First-principles data

LaHBr2 [P63/mmc], freestanding sheet, thickness of 3 layers; rev-vdW-DF2; calculated electronic band gap 3.69 eV
WMoSSe3 [Pm]; HSE06+D3; calculated electronic band gap 1.48 eV
CsY2TlSe4 [P-6m2]; DFT-PBEsol; calculated electronic band gap 1.34 eV
CoNi5 [P4/mmm], (110) surface, 6.9 Å film; DFT (LDA); calculated electronic band gap 0.00 eV
Sc6PtTe2 [P-62m], (10-10) surface, 20.1 Å film; DFT (r2SCAN); calculated electronic band gap 0.00 eV
CoPdNi [C2/m], (100) surface, 21.3 Å film; HISS; calculated electronic band gap 0.00 eV
MgAuZn2 [I4/mmm]; HISS+SOC; calculated electronic band gap 0.00 eV
ZrNiGe [Pnma], (010) face, film thickness 5.8 Å; hybrid DFT (HSE06); calculated electronic band gap 0.00 eV
MgY4Zn2Al [R-3m], (10-10) face, film thickness 7.3 Å; hybrid DFT (HSE06); calculated electronic band gap 0.00 eV
Nb2Ru2Al [C2/m]; hybrid DFT (HSE06); calculated electronic band gap 0.00 eV
VPd2Au [R3m], (11-20) face, film thickness 8.3 Å; hybrid DFT (HSE06); calculated electronic band gap 0.00 eV
SrBiO3 [R3]; DD-RSH-CAM; calculated electronic band gap 3.50 eV
Ti10ON [P-1]; HSE12; calculated electronic band gap 0.00 eV
La4N2O [R-3m], (11-20) face, film thickness 7.2 Å; DFT-PBEsol; calculated electronic band gap 0.00 eV
Rh3Ni4, thin (001)-oriented layer, ~12 Å slab cut parallel to the {100} planes of the cubic parent structure; hybrid DFT (HSE06); calculated electronic band gap 0.00 eV
Li4SrAs2 [R-3m], (11-20) face, film thickness 6.6 Å; hybrid DFT (HSE06); calculated electronic band gap 1.12 eV
Mg3RhPt2In3 [P-62m], (10-10) surface, 20.0 Å film; DFT (LDA); calculated electronic band gap 0.00 eV
BaPtSi3 [I4mm], (100) face, film thickness 11.0 Å; HISS; calculated electronic band gap 0.00 eV; vs measured: bulk BaPtSi3 (BaNiSn3 type, I4mm): band gap 0 eV (a metal, no gap)
Mg4Ag5Zn [P4/mmm]; hybrid DFT (HSE06); calculated electronic band gap 0.00 eV
Mo3Ag [Cmmm], (010) surface, 8.7 Å film; hybrid DFT (HSE06); calculated electronic band gap 0.00 eV
PdNiGeSi [Pmn21], (100) surface, 8.3 Å film; DFT (r2SCAN); calculated electronic band gap 0.00 eV
SrCuAs, (11-20) film, about 8 Å thick (on the ordered crystal's own axes); DFT-PBEsol; calculated electronic band gap 0.29 eV
Mg2CdN2 [I4/mmm], (110) surface, 8.8 Å film; HSE03; calculated electronic band gap 1.12 eV
Ga2Al3PAs4 [R3m], (11-20) face, film thickness 8.0 Å; DFT (r2SCAN); calculated electronic band gap 1.47 eV
CaAuGa [C2/m], (001) face, film thickness 10.7 Å; SCAN+rVV10; calculated electronic band gap 0.00 eV
RuIrO4 [I41md]; hybrid DFT (HSE06); calculated electronic band gap 0.00 eV
FeSi-type RuGe; PBE0; calculated electronic band gap 1.25 eV; vs measured: band gap 0.15 eV (B20 cubic, ceramic, electrical resistivity)
Li2HgHF6 [C2/m]; hybrid DFT (HSE06); calculated electronic band gap 0.00 eV
rhombohedral SmOF; r2SCAN+SOC; calculated electronic band gap 0.78 eV
Cd4S3Te [R3m]; hybrid DFT (HSE06); calculated electronic band gap 0.67 eV
LaTi2Ga4, thin (100)-oriented layer, ca. 14 Å thick, in the ordered crystal's own setting, outermost Ga sites occupied by In; DFT (r2SCAN); calculated electronic band gap 0.00 eV
K2CaBr4 [C2/m], (100) face, film thickness 6.1 Å; hybrid DFT (HSE06); calculated electronic band gap 5.26 eV